Simulation summary

SevenNet-l3i5 (machine-learned potential) run on Co4GeSi3 (P21) finished: heat of formation = -0.53 eV per atom
PBE run on CoSe (P63/mmc, #194), under an applied pressure of 1.5 GPa finished: lowest ω_opt(Γ) (< 0 if imaginary) = 98.21 cm-1
PET-OMAD-S (machine-learned potential) run on AuGaO2 (P63/mmc), on the lattice of AgGaO2 finished: elastic tensor component C44 = 34.37 GPa, isotropic Poisson ratio (VRH) = 0.335, longitudinal wave velocity of the polycrystalline aggregate = 4.895 km/s, isotropic aggregate VS = 2.438 km/s, ΘD (elastic) = 356.4 K
PET-OMat-S (machine-learned potential) run on ordered Ge0.5Si0.5O2 (Cmmm, #65), biaxially strained by +2% in the (001) plane finished: V/N = 9.1 A^3/atom
PBEsol run on TiNiAl2 (Fm-3m), at 4.5 GPa finished: V/N = 13.3 A^3/atom
r²SCAN run on Pb3Ge3Si4 (Imm2, #44), cell parameters taken from Sn3Ge3Si4 finished: density of electronic states g(E) within roughly 0.2 eV on either side of the Fermi level = 0.145 states/eV per atom
r²SCAN run on cubic CuTi2S4, biaxially strained by -2% in the (001) plane finished: mass density = 3.921 g/cm3, mean nearest-neighbor separation = 2.282 Å, min. Cu–1NN distance = 2.224 Å, longest Cu–X distance (X = first-shell neighbor) = 2.224 Å, out-of-plane strain normal to (001) = 2.080 %
HSE03 run on ordered ZrSe0.5Te1.5 (P3m1, #156), cell parameters taken from Mo2SeTe3 finished: calculated band gap = 0.00 eV
r²SCAN run on Na4CuPdF8 (P-1, #2), (100)-plane biaxial strain: +1.6%, cell clamped out of plane finished: largest atomic spin magnetic moment = 0.763 μB
PET-MAD-S 1.6 (machine-learned potential) run on Zr2N2O (P21/m, #11), (001)-plane biaxial strain: +3%, cell clamped out of plane finished: energy relative to the unstrained structure = 33.00 meV atom⁻¹, average in-plane normal stress (+ tensile, − compressive) = 12.89 GPa
PBEsol run on CoNiAl2 (P4/mmm), at 16 GPa finished: lowest ω_opt(Γ) (< 0 if imaginary) = 215.0 cm-1
Stillinger-Weber (force field) run on Cd3HgTe4 (Pm), +3% uniaxial strain along [010], other dimensions held finished: energy relative to the unstrained structure = 6.197 meV atom⁻¹, applied uniaxial stress (σ > 0 for tension) = 1.935 GPa
PBEsol run on TiMoCo (Ima2, #46), biaxially strained by -1.2% in the (100) plane finished: density of electronic states g(E) within roughly 0.2 eV on either side of the Fermi level = 1.008 states/eV per atom, energy relative to the unstrained structure = 4.761 meV atom⁻¹, average in-plane normal stress (+ tensile, − compressive) = -4.735 GPa
SevenNet-0 (machine-learned potential) run on Pd2GeSi (P21/m) finished: lowest ω_opt(Γ) (< 0 if imaginary) = 53.04 cm-1
PBE run on Al4Sb3Bi (P-4m2, #115), cell parameters taken from Ga4Sb3Bi finished: bulk modulus = 47 GPa
r²SCAN run on anti-CdCl2-type Cs2O finished: heat of formation = -1.12 eV per atom [experiment: formation enthalpy -82.1 kcal/mol (298 K)]
SevenNet-l3i5 (machine-learned potential) run on brownmillerite Sr2In2O5 (Ima2), -3% uniaxial strain along [001], other dimensions held finished: energy relative to the unstrained structure = 7.351 meV atom⁻¹, applied uniaxial stress (σ > 0 for tension) = -4.922 GPa
PBE run on double perovskite Cs2NaInCl6 (remark: without LO-TO splitting) finished: highest phonon wavenumber at q = 0 (without LO–TO splitting) = 268 cm-1 [experiment: highest zone-centre phonon 292 cm⁻¹ (powder, Raman spectroscopy)]
PBEsol run on ordered AlP0.5As0.5 (R3m, #160) finished: CBM effective mass = 0.31 m0
PBE run on orthorhombic NiGe finished: V/N = 13.8 A^3/atom [experiment: volume 13.40 Å³/atom (diffraction)]
LDA run on ordered Ga0.5Al0.5P0.5Sb0.5 (Pmm2, #25) finished: bulk modulus = 71 GPa
r²SCAN run on Sb2FeGaO6 (R3), -3% biaxial strain in the (0001) plane finished: net magnetization = 0.50 μ_B/atom
PBEsol run on β-Sn3N4, +2% uniaxial deformation along [0001] finished: V/N = 16.7 A^3/atom
PBE run on ordered WSe1.5Te0.5, nanosheet (remark: doubtful: the k-points may have missed a band edge, or a crossing of bands) finished: hole effective mass mh* harmonically averaged over directions = 0.465 m0
PBEsol run on Hf2NbN3 (Immm, #71) finished: density of electronic states g(E) within roughly 0.2 eV on either side of the Fermi level = 0.309 states/eV per atom
WC run on Fe2Ni (I4/mmm, #139), relaxed from Fmmm finished: density of electronic states g(E) within roughly 0.2 eV on either side of the Fermi level = 0.765 states/eV per atom, average vF = 3.736 10⁵ m/s, DOS spin polarization near EF = -34.31 %, largest atomic spin magnetic moment = 2.514 μB, E − E(I4/mmm) = 0.00 meV atom⁻¹
PBE+D3(BJ) run on ordered Sn0.5Ge0.5Se0.5Te0.5, nanosheet, uniaxial strain of +1.6% in the sheet plane, transverse to the shortest primitive vector (remark: doubtful) finished: electron affinity χ = 3.51 eV
PBE run on RbMgScN2 (P-4m2, #115) finished: lowest ω_opt(Γ) (< 0 if imaginary) = 42.00 cm-1, relative permittivity εr (electronic contribution, averaged over directions) = 4.765, orientationally averaged refractive index in the long-wavelength limit = 2.183, Δn (ne − no) = -0.351
vdW-DF run on Al3B5As8 (Cm), -2% biaxial strain in the (010) plane finished: density of electronic states g(E) within roughly 0.4 eV on either side of the Fermi level = 0.050 states/eV per atom
PBE run on InGaO3 (R3c), +3% biaxial strain in the (11-20) plane, other dimensions held finished: calculated band gap = 1.03 eV [experiment: unstrained InGaO3 (β-Ga2O3 type, C2/m): band gap 3.3 eV (approximate)]
r²SCAN run on ordered Na0.5Li0.5Ga4 (C2/m, #12) finished: V/N = 19.1 A^3/atom
PBE+U run on MnNiPt2O6 (Pbam, #55) finished: lattice parameter a = 7.030 Å, b lattice parameter = 9.974 Å, c-axis lattice parameter = 3.228 Å